Computed values

When Al₃Ga₂InP₆ (#8) is calculated with HSE06@PBE, the computed largest spacing between adjacent energy levels near the Fermi level is 2.179 eV and the computed energy gap between occupied and unoccupied states is 2.179 eV.

We ran r2SCAN+D3(BJ) on a neutral gallium-on-indium antisite defect (Ga_In) in ordered In₀.₅Ga₀.₅P (#156) (simulation box of 36 atoms) and found that its computed largest spacing between adjacent energy levels near the Fermi level is 1.067 eV and its computed energy gap between occupied and unoccupied states is 1.067 eV. When undoped In0.5Ga0.5P (alloy, F-43m) is measured, the band gap is 1.9 eV (295 K).

We ran PBEsol on a neutral La vacancy (site 2 of 2) in La2HfWO8 (Pc) (24-atom cell) and found that its computed largest spacing between adjacent energy levels near the Fermi level is 2.823 eV and its computed energy gap between occupied and unoccupied states is 0.000 eV.

We ran HSE06@PBE on silicon and found that its computed largest spacing between adjacent energy levels near the Fermi level is 1.245 eV and its computed energy gap between occupied and unoccupied states is 1.245 eV. In the lab, it shows a band gap of 1.11 eV (diamond, 298 K).

When Ge2SiN4 (I-42d) is calculated with r2SCAN+rVV10, the computed largest spacing between adjacent energy levels near the Fermi level is 2.809 eV and the computed energy gap between occupied and unoccupied states is 2.809 eV.

When In substituting for Zn in CdMg2ZnO4 (Amm2) (1 in 4) is calculated with LDA, the computed largest spacing between adjacent energy levels near the Fermi level is 1.070 eV and the computed energy gap between occupied and unoccupied states is 0.000 eV.

When NbO₈Ti₂V (#1) is calculated with LDA (remark: doubtful: the moment doesn't fit the electron count, so bands are partly filled on this k-mesh), the computed largest spacing between adjacent energy levels near the Fermi level is 2.233 eV and the computed energy gap between occupied and unoccupied states is 0.000 eV.

When sulfur at the phosphorus position (S_P) (site 3 of 6) in AlGa₂P₃ (#156) (S doping level: 5.56%) is calculated with r2SCAN (remark: doubtful), the computed largest spacing between adjacent energy levels near the Fermi level is 1.666 eV.

We ran revTPSS on GeSi7 (R3m) and found that its computed largest spacing between adjacent energy levels near the Fermi level is 0.473 eV and its computed energy gap between occupied and unoccupied states is 0.473 eV.

When antimony at the germanium position (Sb_Ge) in Ge₂LiN₃ (#36) (on 1 of 12 sublattice sites) is calculated with TPSS, the computed largest spacing between adjacent energy levels near the Fermi level is 1.843 eV and the computed energy gap between occupied and unoccupied states is 0.000 eV. As measured, undoped Ge2LiN3 (Cmc21) has a band gap of 4.16 eV.

We ran HSE06@PBE on a neutral oxygen-site vacancy (V_O) (site 4 of 5) in ordered Mg₀.₂Zn₀.₈O (#160) (simulation box of 30 atoms) and found that its computed largest spacing between adjacent energy levels near the Fermi level is 1.435 eV and its computed energy gap between occupied and unoccupied states is 1.435 eV. Experiment gives Mg0.2Zn0.8O (wurtzite, P63mc) a band gap of 3.58 eV (film, 300 K, UV-Vis transmittance and reflectance).

We ran HSE06@PBE on a neutral oxygen-site vacancy (V_O) (site 1 of 4) in ordered CdMo₀.₅W₀.₅O₄ (#3) (simulation box of 24 atoms) and found that its computed largest spacing between adjacent energy levels near the Fermi level is 2.255 eV and its computed energy gap between occupied and unoccupied states is 1.756 eV.

When a neutral germanium-site vacancy (V_Ge) (site 2 of 2) in ordered Hf₀.₅Zr₀.₅GeO₄ (#82) (simulation box of 24 atoms) is calculated with HSE06@PBE, the computed largest spacing between adjacent energy levels near the Fermi level is 3.210 eV, the computed energy gap between occupied and unoccupied states is 2.092 eV, the total spin moment per cell is 4 Bohr magnetons and the largest local magnetic moment (spin contribution) is 0.431 Bohr magnetons.

When Mo2S3Se (P3m1) is calculated with HSE03, the computed largest spacing between adjacent energy levels near the Fermi level is 1.062 eV and the computed energy gap between occupied and unoccupied states is 1.062 eV. Experimentally, Mo2S3Se (alloy, P63/mmc) has an optical gap of 1.79 eV (1 layer, photoluminescence).

When a neutral selenium-site vacancy (V_Se) (site 3 of 3) in ordered MoSe₁.₅Te₀.₅ (#25) (simulation box of 24 atoms) is calculated with HSE06@PBE, the computed largest spacing between adjacent energy levels near the Fermi level is 0.624 eV and the computed energy gap between occupied and unoccupied states is 0.624 eV. In the lab, MoSe1.5Te0.5 (alloy, P63/mmc) shows an optical gap of 1.42 eV (1 layer, photoluminescence peak).

When tantalum at the molybdenum position (Ta_Mo) (site 3 of 3) in ordered W₀.₂₅Mo₀.₇₅S₂ (#25) (on 1 of 6 sublattice sites) is calculated with GFN1-xTB (tight binding), the computed largest spacing between adjacent energy levels near the Fermi level is 1.343 eV and the computed energy gap between occupied and unoccupied states is 0.000 eV.

When Mg2GeSiN4 (Pc) is calculated with HSE06@PBE, the computed largest spacing between adjacent energy levels near the Fermi level is 4.976 eV and the computed energy gap between occupied and unoccupied states is 4.976 eV.

We ran PBE+D3(BJ) on tellurium at the selenium position (Te_Se) (site 4 of 7) in ordered AlSe₀.₈₇₅S₀.₁₂₅ (#156) (on 1 of 28 sublattice sites) and found that its computed largest spacing between adjacent energy levels near the Fermi level is 1.152 eV and its computed energy gap between occupied and unoccupied states is 1.152 eV.

We ran PBE+D4 on aluminum nitride ((0001) biaxial strain, ε∥ = +0.75%) and found that its computed largest spacing between adjacent energy levels near the Fermi level is 4.272 eV and its computed energy gap between occupied and unoccupied states is 4.272 eV. In the lab, unstrained AlN (wurtzite, P63mc) shows a band gap of 6.23 eV (direct).

When a neutral copper-on-chromium antisite defect (Cu_Cr) in copper chromium disulfide (#160) (simulation box of 28 atoms) is calculated with LDA (remark: doubtful: the moment doesn't fit the electron count, so bands are partly filled on this k-mesh), the computed largest spacing between adjacent energy levels near the Fermi level is 0.286 eV and the computed energy gap between occupied and unoccupied states is 0.000 eV. In the lab, CuCrS2 (R3m) shows a band gap of 0.83 eV (nanostructure, UV-vis-NIR absorption).

When LiMnNbO₄ (#95) is calculated with HSE06, the computed largest spacing between adjacent energy levels near the Fermi level is 3.655 eV, the computed energy gap between occupied and unoccupied states is 3.655 eV and the largest local magnetic moment (spin contribution) is 4.547 Bohr magnetons.

We ran PBEsol on zinc at the copper position (Zn_Cu) in cuprous oxide (#224) (on 1 of 16 sublattice sites) and found that its computed largest spacing between adjacent energy levels near the Fermi level is 0.373 eV and its computed energy gap between occupied and unoccupied states is 0.000 eV. Measurements on undoped Cu2O (cuprite, Pn-3m) find a band gap of 2.1 eV.

When Ga₃N₄Y (#156) is calculated with HSE06, the computed largest spacing between adjacent energy levels near the Fermi level is 2.734 eV and the computed energy gap between occupied and unoccupied states is 2.734 eV.

We ran LDA on Cd substituting for Sc (site 1 of 2) in Sc3AlN4 (R-3m) (16.7% Cd) and found that its computed largest spacing between adjacent energy levels near the Fermi level is 0.390 eV and its computed energy gap between occupied and unoccupied states is 0.000 eV.

We ran PBEsol on a neutral O vacancy (site 2 of 4) in BaSrTi2O6 (Cm) (30-atom cell) (remark: doubtful: the moment doesn't fit the electron count, so bands are partly filled on this k-mesh) and found that its computed largest spacing between adjacent energy levels near the Fermi level is 2.017 eV and its computed energy gap between occupied and unoccupied states is 0.000 eV. Experimentally, Ba0.5Sr0.5TiO3 (alloy, Pm-3m) has an optical gap of 3.96 eV (film).

When beta-germanium nitride (#176) is calculated with PBE+D3, the computed largest spacing between adjacent energy levels near the Fermi level is 1.852 eV and the computed energy gap between occupied and unoccupied states is 1.852 eV.

We ran HSE06@PBE on a neutral selenium-site vacancy (V_Se) (site 3 of 4) in ordered In₀.₇₅Ga₀.₂₅Se (#156) (simulation box of 32 atoms) (remark: doubtful: the step to a band edge, which was taken from another method's bands, may not hold here) and found that its computed largest spacing between adjacent energy levels near the Fermi level is 0.809 eV and its computed energy gap between occupied and unoccupied states is 0.809 eV.

When InGa3Te2Se2 (P3m1) is calculated with r2SCAN+D3(BJ), the computed largest spacing between adjacent energy levels near the Fermi level is 0.293 eV and the computed energy gap between occupied and unoccupied states is 0.293 eV.

We ran PBE on a neutral oxygen-site vacancy (V_O) (site 1 of 4) in CdO₆Zn₅ (#146) (simulation box of 24 atoms) and found that its computed largest spacing between adjacent energy levels near the Fermi level is 0.895 eV and its computed energy gap between occupied and unoccupied states is 0.895 eV.

We ran r2SCAN+D3(BJ) on Sb substituting for Se in Al2TeSe (P63mc) (1 in 8) and found that its computed largest spacing between adjacent energy levels near the Fermi level is 0.731 eV and its computed energy gap between occupied and unoccupied states is 0.000 eV.

We ran B3LYP on ordered In₀.₅Ga₀.₅P₀.₅Sb₀.₅ (#160) (biaxially strained by -0.75% in the ordered crystal's own (0001) plane) and found that its computed largest spacing between adjacent energy levels near the Fermi level is 1.043 eV and its computed energy gap between occupied and unoccupied states is 1.043 eV.

When zinc metasilicate (#44) is calculated with PBE0@PBE, the computed largest spacing between adjacent energy levels near the Fermi level is 5.240 eV and the computed energy gap between occupied and unoccupied states is 5.240 eV.